rigid-ion Morse (force field) predicts that ZrSnO4 [Cmmm] has a bulk modulus B_0 of 236 GPa.
PBEsol gives rock-salt MgSe [Fm-3m] a bulk modulus B_0 of 65 GPa. As measured, MgSe (Fm-3m) has a bulk modulus of 62.8 GPa (powder, energy-dispersive X-ray diffraction under pressure).
AM05 gives Al₃As₂Sb [I-4m2, No. 119] a bulk modulus B_0 of 63 GPa.
PBEsol gives MgSiO₃ ilmenite a bulk modulus B_0 of 199 GPa. In experiments on it, the bulk modulus is 212 GPa (ilmenite, 300 K).
SevenNet-l3i5 (machine-learned potential) predicts that Cu3Au-type Pt₃Ti has a bulk modulus B_0 of 236 GPa.
PBE predicts that InAl₂AsBi₂ [Cm, No. 8] has a bulk modulus B_0 of 42 GPa.
PBEsol gives SiSn [P-6m2, No. 187] a bulk modulus B_0 of 62 GPa.
SevenNet-0 (machine-learned potential) predicts that Mg₂GeSiO₆ [Cc, No. 9] has a bulk modulus B_0 of 93 GPa.
LDA predicts that lead germanide (PbGe) [F-43m, No. 216] has a bulk modulus B_0 of 47 GPa.
PET-OMAD-S (machine-learned potential) predicts that yttrium scandium aluminum nitride (Y₂Sc₂AlN₅) [C2/m, No. 12] has a bulk modulus B_0 of 176 GPa.
RPBE+D3 gives zinc-blende GaSb [F-43m] a bulk modulus B_0 of 48 GPa. In experiments on it, the bulk modulus is 56 GPa (zincblende).
PET-MAD-S 1.6 (machine-learned potential) predicts that hafnium tungsten selenide (HfWSe₄) [Pc, No. 7] has a bulk modulus B_0 of 95 GPa.
LDA predicts that hexagonal diamond Si has a bulk modulus B_0 of 97 GPa. Experimentally, Si (Fd-3m) has a bulk modulus of 98 GPa (isothermal).
PET-OMat-S (machine-learned potential) predicts that Y5N3P2 [R-3m] has a bulk modulus B_0 of 118 GPa.
PET-OMat-S (machine-learned potential) gives Cu₂SSe [R-3m, No. 166] a bulk modulus B_0 of 96 GPa.
PBEsol gives face-centered cubic Pd (remark: doubtful) a bulk modulus B_0 of 205 GPa. Measurements on Pd (Fm-3m) find a bulk modulus of 181 GPa.